Computed values

(110)-oriented ordered Hf0.8Zr0.2Fe surface (space group P4/mmm), 8.8 Å film
functional: GGA-PBEsol
net magnetic moment: 0.23 μB per atom

HfZrRuCo (space group F-43m)
functional: GGA-PBEsol
net magnetic moment: 0.21 μB per atom

CeAu4Zn2 (space group I4/mmm), (100) surface, 3.5 Å film
functional: rVV10
net magnetic moment: 0.17 μB per atom

VSnO2 (space group R-3m)
functional: HSE03
net magnetic moment: 0.50 μB per atom

PtZn4Co4 (space group Cm)
functional: mBEEF
net magnetic moment: 0.69 μB per atom

Fe8In (space group C2/m)
functional: r²SCAN
net magnetic moment: 2.39 μB per atom

GdCu2In, slab model of the (110) surface, about 9 Å thick, with Lu for the outermost Gd
functional: HSE
net magnetic moment: 0.93 μB per atom

RbMoPO5Cl (space group P4/nmm)
functional: SOGGA
net magnetic moment: 0.11 μB per atom

(001)-oriented B1 cerium antimonide surface, 12.5 Å film
functional: optPBE-vdW
net magnetic moment: 0.43 μB per atom

(110)-oriented TiCoNiGa surface (space group F-43m), 6.1 Å film
functional: GGA-PBEsol
net magnetic moment: 0.00 μB per atom

SrMnSi (space group P4/nmm)
functional: r²SCAN
net magnetic moment: 0.82 μB per atom

(100)-oriented Fe8Pt surface (space group I4/mmm), 4.3 Å film
functional: vdW-DF2
net magnetic moment: 2.45 μB per atom

Fe2ZnAl (space group I-4m2), (100) surface, 7.2 Å film
functional: mBEEF
net magnetic moment: 1.26 μB per atom

CoPt2Cu, slab model of the (110) surface, about 8 Å thick, with Rh for the outermost Co
functional: r²SCAN
net magnetic moment: 0.56 μB per atom

ordered FeCu2Al0.5In3.5 (space group C2)
functional: GGA-PBEsol
net magnetic moment: 0.17 μB per atom

(101)-oriented UBiTe surface (space group P4/nmm), 7.8 Å film
functional: r²SCAN
net magnetic moment: 0.99 μB per atom

Ir3Co (space group I4/mmm)
functional: mBEEF
net magnetic moment: 0.58 μB per atom

Co2Pt3NiAu2 (space group P-1)
functional: r²SCAN
net magnetic moment: 0.69 μB per atom

(100)-oriented ErMn2Si2 surface (space group I4/mmm), 3.8 Å film
functional: r2SCAN+SOC
net magnetic moment: 1.92 μB per atom

Co3Ru3Ni2Cu6 (space group Amm2)
functional: GGA-PBEsol
net magnetic moment: 0.26 μB per atom

CoPd2Ni4 (space group R3m), (11-20) surface, 5.1 Å film
functional: GGA-PBEsol
net magnetic moment: 0.78 μB per atom

(100)-oriented RuCoNi surface (space group C2/m), 15.7 Å film
functional: SOGGA
net magnetic moment: 0.55 μB per atom

Sc2AsSe, (11-20) film, about 10 Å thick ({110} on the underlying cubic axes), with Sm for the outermost Sc
functional: GGA-PBEsol
net magnetic moment: 1.18 μB per atom

(001)-oriented orthorhombic yttrium nickelate perovskite surface, 10.3 Å film
functional: GGA-PBEsol
net magnetic moment: 0.16 μB per atom

UPS (space group P4/nmm)
functional: PBEsol+SOC
remark: doubtful
net magnetic moment: 0.34 μB per atom
observed: saturation moment per atom 0.3433 μB (single crystal, 20 K, vibrating-sample magnetometry)

FeSnPb2O6 (space group R3)
functional: rev-vdW-DF2
net magnetic moment: 0.20 μB per atom

(110)-oriented Ga2V2O7 surface (space group C2/m), 9.7 Å film
functional: r2SCAN+rVV10
net magnetic moment: 0.18 μB per atom

(100)-oriented tetragonal Heusler Rh2CoSb surface, 5.9 Å film
functional: LDA
net magnetic moment: 0.50 μB per atom

CrMnSe4 (space group P2/m)
functional: HISS
net magnetic moment: 0.86 μB per atom

RuCo2GeSi2 (space group P4mm)
functional: GGA-PBEsol
net magnetic moment: 0.12 μB per atom

MnAu4Ag (space group P4/mmm)
functional: GGA-PBEsol
remark: not the ground state
net magnetic moment: 0.70 μB per atom

(100)-oriented Co2NiAg surface (space group I4/mmm), 5.4 Å film
functional: GGA-PBEsol
net magnetic moment: 1.10 μB per atom